Computed values

Compound, Symmetry, Case, experimental value, Method, Volume [Å3/atom]
NbAs2, C2/m, C2 starting geometry, "volume 18.01 Å³/atom (295 K, diffraction)", BLYP, 19.7
BaSc2ZrO6, P4/mmm, -, -, PET-OMat-S (machine-learned potential), 13.3